Within WC, tetragonal SrTiO3 is found to have a computed widest gap near the Fermi level of 1.985 eV and a computed gap between filled and empty levels of 1.985 eV. Experiment gives it a band gap of 3.26 eV (perovskite, single crystal, 3 K, optical absorption).
Within PBEsol, Nb2Ru3Al (1 1 0) (space group #123) (8.7 Å thick layer) is found to have a work function of 4.5 eV.
In2Ge (1 1 0) (space group #225) (7.2 Å thick layer) was studied in r2SCAN, where its work function equals 4.2 eV.
V4NiGa (1 0 0) (space group #65) (9.8 Å thick layer) was studied in LDA, where its work function equals 4.8 eV.
A bismuth substitutional on selenium (site 4 of 4) in Ta3MnSe8 (space group #44) (1-in-16 replacement) was studied in HSE06 (remark: not the ground state), where its net spin moment of the cell equals 6.819 μB and its largest spin moment on one atom equals 3.885 μB.
Within r2SCAN+SOC, a hafnium substitutional on lanthanum (14-fold site) in La3Ir2 (space group #148) (1-in-18 replacement) is found to have a substitution energy of 0.1 eV.
Within r2SCAN+SOC, TaW3Mo4 (0 1 0) (space group #71) (11.2 Å thick layer) is found to have a work function of 4.7 eV.
Within r2SCAN, a hafnium substitutional on zirconium (8-fold site) in Zr5Pb3 (space group #193) (1-in-20 replacement) is found to have a density of states within about 0.4 eV of the Fermi level of 0.641 states/eV per atom.
A neutral vacant sulfur site (site 3 of 3) in Zn6S5Se (space group #5) (36-atom host supercell, chemical potentials taken from the elemental phases) was studied in PBEsol+D3 (remark: doubtful: it includes the strain energy of another functional's geometry), where its formation energy equals 4.4 eV.
A cerium substitutional on lanthanum in La2Ni2GeAs (space group #187) (1-in-8 replacement) was studied in rev-vdW-DF2, where its density of states within about 0.4 eV of the Fermi level equals 0.832 states/eV per atom.
Within HSE06, a germanium substitutional on platinum in CaF2-type PtAl2 (1-in-16 replacement) (remark: doubtful) is found to have a substitution energy of 2.1 eV.
CdInAsS (space group #160) was studied in PET-MAD-S 1.6+D3(BJ) (machine-learned potential), where its bulk modulus equals 59 GPa.
Hf4ZrC2N3 (1 1 0) (space group #107) (4.6 Å thick layer) was studied in PET-OMat-S (machine-learned potential), where its surface energy equals 1.4 J/m².
The neutral selenium self-interstitial in Bi2Se3 (space group #167) (supercell size: 30 atoms, chemical potential limit: Se-rich) was studied in MS0 (remark: doubtful: it includes the strain energy of another functional's geometry), where its formation energy equals 0.8 eV.
YVGe (1 0 0) (space group #129) (5.8 Å thick layer) was studied in r2SCAN (remark: doubtful), where its density of states within about 0.2 eV of the Fermi level equals 0.554 states/eV per atom, its spin polarisation near the Fermi level equals -13.62 % and its largest spin moment on one atom equals 1.879 μB.
Within r2SCAN, Sc3Co2Zn (space group #123) is found to have a lattice constant a of 3.116 Å, a lattice constant c of 9.974 Å, a density of 5.456 g/cm³, a mean distance to the nearest neighbour of 2.721 Å and a shortest distance between two atoms of 2.679 Å.
Within PBEsol, the (001) surface of MoFe4 (space group I4/mmm) (14.5 Å film) is found to have a surface energy of 3.0 J/m².
Within r2SCAN, BSiGeP (space group #81) is found to have a volume of 16 Å³ per atom.
Within optPBE-vdW, Au8Al3 (space group R-3c) (remark: doubtful: it includes the strain energy of another functional's geometry) is found to have a formation energy of -0.3 eV per atom.
Within AM05, MgNiO3 (space group #62) is found to have a computed band gap of 0.0 eV.
Within LDA, a neutral nitrogen interstitial in PdGa5 (space group #140) (24-atom host supercell) is found to have a density of states within about 0.4 eV of the Fermi level of 0.252 states/eV per atom.
Within r2SCAN+D3(BJ), a sheet of ordered PtSe1.8Te0.2 (space group #8) (1-layer) is found to have a mean distance to the nearest neighbour of 2.514 Å, a height between the outermost atoms of 2.983 Å, a lattice constant a of 3.714 Å and a lattice constant b of 32.15 Å.
Within HSE06, Cs2PaF7 (0 0 1) (space group #15) (13.9 Å thick layer) (remark: doubtful: this method may have relaxed the cell to another structure than the given one) is found to have an ionization energy of 9.0 eV.
CaO2 (0 1 0) (space group #15) (3.5 Å thick layer) was studied in PBEsol, where its computed band gap equals 2.9 eV.
Within HSE06, MnPdS2 (11-20) (space group #166) (4.7 Å thick layer) (remark: doubtful: it includes the strain energy of another functional's geometry) is found to have a surface energy of 0.3 J/m².
The (100) surface of ThPt2 (space group I4/mmm) (4.1 Å film) was studied in PBEsol, where its computed band gap equals 0.0 eV. In experiments on bulk ThPt2 (I4/mmm), the band gap is 0 eV (metallic, no gap).
A tin substitutional on phosphorus (site 1 of 2) in ZnP2 (space group #33) (1-in-16 replacement) was studied in HSE06, where its computed gap between filled and empty levels equals 0.000 eV.
Within SCAN, Mg2RuH6 (space group #225) (remark: doubtful: it includes the strain energy of another functional's geometry) is found to have a formation energy of -0.4 eV per atom.
Within N12, a cadmium substitutional on copper (site 2 of 2) in Cu2ZnSiS4 (space group #7) (1-in-8 replacement) (remark: doubtful: it includes the strain energy of another functional's geometry) is found to have a substitution energy of 2.0 eV.
Hf3Sc3Rh4In6 (space group Amm2) was studied in PET-OMat-S (machine-learned potential), where its volume equals 20 Å³ per atom.
The (001) surface of SrMg2Pt (space group Cmcm) (12.2 Å film) was studied in PBEsol, where its work function equals 3.3 eV.
Within r2SCAN+SOC, a tin substitutional on magnesium (12-fold site) in BaMg6Al2 (space group #123) (1-in-48 replacement) is found to have a density of states within about 0.4 eV of the Fermi level of 0.400 states/eV per atom.